Crystal; Symmetry; lab value; Theory; Remark; Result
PbSn2PoTe2; P3m1; -; HSE06 hybrid DFT; -; computed minimum direct energy gap 0.43 eV
Be1 I4 Sr1; I4_1/amd; -; HSE06 hybrid DFT; -; "computed minimum direct energy gap 4.69 eV; computed electronic band gap Eg with SOC included 4.41 eV"
AgGa5S8; P-42m; -; HSE06 hybrid DFT; -; computed minimum direct energy gap 2.58 eV
chalcopyrite CdSiSb2; -; -; HSE06 hybrid DFT; -; "computed minimum direct energy gap 0.85 eV; computed electronic band gap Eg with SOC included 0.69 eV"
Ba1 P1 Tl1; Pnma; -; r2SCAN meta-GGA; -; "computed minimum direct energy gap 1.06 eV; computed electronic band gap Eg with SOC included 0.87 eV"
ordered MoTe1.5Se0.5; Pm; -; HSE06 hybrid DFT; -; "computed minimum direct energy gap 1.48 eV; computed electronic band gap Eg with SOC included 1.19 eV"
Li2PtC2; P-3m1; -; HSE06 hybrid DFT; -; "computed minimum direct energy gap 0.69 eV; volumetric mass density 5.77 g/cm3"
Bi8 Co5 Cu1 Ir4 Sn2 Zr10; P-4; -; HSE06 hybrid DFT; -; computed minimum direct energy gap 1.23 eV
α-Sb2Te3; -; -; HSE06 hybrid DFT; -; computed minimum direct energy gap 0.43 eV
BiRh3O6; C2/m; -; HSE06 hybrid DFT; -; computed minimum direct energy gap 2.51 eV
Bi1 Cs1; P2_1/c; -; HSE06 hybrid DFT; -; computed minimum direct energy gap 0.71 eV
Bi1 O3 Sm1; R-3; -; HSE06 hybrid DFT; 4f levels left out; "computed minimum direct energy gap 4.20 eV; computed electronic band gap Eg with SOC included 4.00 eV"
Mg5O4(O2); I4/mmm; -; r2SCAN meta-GGA; -; computed minimum direct energy gap 2.60 eV
F3 Mo4 Nb3 S14 Sr3; P1; -; HSE06 hybrid DFT; -; computed minimum direct energy gap 1.80 eV
ZnIn2SiAs4; I-4; -; HSE06 hybrid DFT; -; "computed minimum direct energy gap 1.03 eV; volumetric mass density 5.21 g/cm3; E_hull (compound itself excluded from the hull) 16 meV atom⁻¹"
SrSnSe2; R-3m; -; HSE06 hybrid DFT; -; "computed minimum direct energy gap 1.59 eV; computed electronic band gap Eg with SOC included 1.53 eV"
Ba1 Ga2 La2 O8 Pb1; P2_1; -; HSE06 hybrid DFT; -; "computed minimum direct energy gap 4.94 eV; computed electronic band gap Eg with SOC included 4.42 eV"
As1 Cs1 S1; C2/m; -; HSE06+D3; -; "computed minimum direct energy gap 0.66 eV; volumetric mass density 3.98 g/cm3; E_hull (compound itself excluded from the hull) 187 meV atom⁻¹"
As2 Cd1 Ge1; Pna2_1; As2 Cd1 Ge1 (chalcopyrite, I-42d): band gap 0.55 eV; HSE06 hybrid DFT; -; computed minimum direct energy gap 0.66 eV
Ga3AlN4; Cm; "Al0.25Ga0.75N (alloy, amorphous): optical gap 4.1 eV (film, from transmission cutoff near 300 nm, UV-visible transmission); Ga3AlN4 (alloy, P63mc): band gap 3.95 eV (film, 106 nm, 300 K, spectroscopic ellipsometry)"; HSE06 hybrid DFT; -; "computed minimum direct energy gap 3.75 eV; computed electronic band gap Eg with SOC included 3.74 eV; volumetric mass density 5.45 g/cm3; E_hull (compound itself excluded from the hull) 5 meV atom⁻¹"
Br4 Cl2 Ge1 Hf1; P1; -; HSE06 hybrid DFT; -; computed minimum direct energy gap 4.06 eV
C4 Si19; P-43n; -; HSE06 hybrid DFT; -; computed minimum direct energy gap 1.55 eV
Cl1 H1 K1 Na1; R3m; -; HSE06 hybrid DFT; -; computed minimum direct energy gap 5.13 eV
Ge1 O3 Ti1; R3m; -; r2SCAN+rVV10; -; computed minimum direct energy gap 2.45 eV
Co1 Cu1 Sn2 Ti2; P-4m2; -; HSE06 hybrid DFT; -; computed minimum direct energy gap 0.42 eV
Ag2InGaTe4; I-42m; AgGa0.5In0.5Te2 (alloy, I-42d): band gap 1.14 eV (film, optical absorption), band gap 1.12 eV (film, 295 K, optical absorption edge); HSE06+D3; -; "computed minimum direct energy gap 0.76 eV; computed electronic band gap Eg with SOC included 0.51 eV; volumetric mass density 6.16 g/cm3; E_hull (compound itself excluded from the hull) 18 meV atom⁻¹"
Ge3 K3 Pb1 Rb1; P-43n; -; HSE06 hybrid DFT; -; computed minimum direct energy gap 1.46 eV
Ir1 La2 O6; P2_1/c; -; HSE06 hybrid DFT; -; "computed minimum direct energy gap 2.02 eV; computed electronic band gap Eg with SOC included 1.88 eV"
LiMgAlF6; P312; -; r2SCAN meta-GGA; -; computed minimum direct energy gap 8.91 eV
filled skutterudite CeFe4P12; -; band gap 0.1 eV (filled skutterudite, NMR); r2SCAN meta-GGA; -; computed minimum direct energy gap 0.60 eV
hexagonal Li2O2; P6_3/mmc; optical gap 3.0 eV (powder, 295 K, UV/Vis diffuse reflectance); HSE06 hybrid DFT; -; computed minimum direct energy gap 4.44 eV
Ge1 H1 La1 Zn1; P3m1; -; HSE06 hybrid DFT; -; "computed minimum direct energy gap 1.38 eV; volumetric mass density 6.61 g/cm3; E_hull (compound itself excluded from the hull) -77 meV atom⁻¹"